With AM05, we obtain for B2 LaMg [#221] a V/N of 30.2 Å^3/atom. Experimentally, it has a volume of 31.29 Å³/atom (diffraction).
Calculations on hexagonal SnSi5 [#187] with GGA-PBEsol yield a V/N of 22.1 Å^3/atom.
Calculations on monoclinic CdZn5S3Se3 [#8] (+3% equibiaxial strain in (100)) with PET-OMat-S (machine-learned potential) yield a V/N of 23.8 Å^3/atom.
Calculations on normal spinel Mg2TiO4 (under an applied pressure of 5 GPa) with rigid-ion Morse (force field) yield a V/N of 10.5 Å^3/atom.